First-principles data

Crystal; Space group; Case; Method; Remark; Result; expt.
C4HfOZr7; R3m, No. 160; -; DFT-PBEsol; -; "DOS near E_F (about ±0.4 eV) 0.407 states/eV per atom; G_H 90.84 GPa; Hill Young's modulus E_H 229.5 GPa; C11 327.2 GPa; C12 89.70 GPa; C13 88.76 GPa"; -
HfMnCoPt; Pmmm; -0.5% biaxial strain in the (001) plane; PBEsol+DMFT; -; "max. long-lived d moment (PM state) 3.185 μB; largest instantaneous d-shell magnetic moment 3.412 μB"; -
CrMo2N5W2; P3m1, No. 156; -; optB88-vdW; -; DOS near E_F (about ±0.4 eV) 0.654 states/eV per atom; -
BrCl3CrCu; P1, No. 1; -; DFT-PBEsol; not the ground state; formation energy from the elements -0.70 eV per atom; -
VPd2; Immm; -; MEAM (force field); -; average volume per atom 14.4 Å³ per atom; volume 14.18 Å³/atom (diffraction)
Sn3GeSi2; C222; -; hybrid DFT (HSE06); -; formation energy from the elements 0.11 eV per atom; -
Ca8Sn3GeP8; P1; -; PET-OMat-S (machine-learned potential); -; frequency of the lowest Γ-point optical mode (negative values denote imaginary frequencies) 47.95 1/cm; -
Pt4Ru5; I4/mmm, No. 139; +2% [110] uniaxial strain; SevenNet-l3i5 (machine-learned potential); -; "elastic strain energy 2.880 meV/atom; uniaxial stress (tension positive) 3.194 GPa"; -